Formula; Space group; System; Method; Volume [Å³ per atom]; measured
trigonal CTi2; R-3m; -; DFT-r2SCAN; 13.2; -
ilmenite-type MnO3Sn; R-3; -; DFT-r2SCAN; 12.0; volume = 12.02 Å³/atom (diffraction)
Ga4NiSm; Cmcm; -; DFT-PBEsol; 16.9; -
MoV2W; Fm-3m; -; DFT-r2SCAN; 14.3; -
CuLi2O8W2; P-1; -; DFT-HSE06; 10.8; volume = 10.64 Å³/atom (diffraction)
Cs2S2; Immm; -; DFT-r2SCAN; 43.1; volume = 43.97 Å³/atom (diffraction)
Ag3PS4; Cm; spin polarisation off; DFT-HSE06; 22.0; Ag3PS4 (Pmn21): volume = 21.32 Å³/atom (diffraction)
LiCN; Pnma; -; DFT-r2SCAN; 17.5; volume = 17.69 Å³/atom (diffraction)
AlCu4Y; Cmmm; -; DFT-r2SCAN; 15.1; -
GeMn3O6; R3; -; r²SCAN+U; 10.4; -
α-B3LaO6; -; -; DFT-r2SCAN; 10.6; volume = 10.60 Å³/atom (diffraction)
Ba8O17Sb4; Cm; -; DFT-r2SCAN; 17.2; -
Bi2O5Ti; Cmc21; -; r²SCAN+rVV10; 15.0; -
S3Sc2Y; P-3m1; -; DFT-r2SCAN; 18.8; -
Si2Te; Cmcm; -; r²SCAN+D4; 26.0; -
NiPtSn2; P-3m1; -; DFT-r2SCAN; 18.6; -
F8N4P4; P21/c; -; r²SCAN+rVV10; 13.4; volume = 15.58 Å³/atom (diffraction)
In2Te6Zn3; R3; -; HSEsol; 31.1; -
YScSi2O7; C2; -; DFT-r2SCAN; 12.2; -
AgGaSeTe; I212121; -; r²SCAN+rVV10; 27.3; -
Mn2Sn; P63/mmc; -; DFT-r2SCAN; 17.8; volume = 15.48 Å³/atom (diffraction)
BCaNi4; P6/mmm; -; DFT-PBEsol; 12.0; volume = 12.68 Å³/atom (diffraction)
GdCuO2; R-3m; -; r²SCAN+U+rVV10; 15.9; -
Fe13Ga3; Pm-3m; -; DFT-r2SCAN; 12.0; -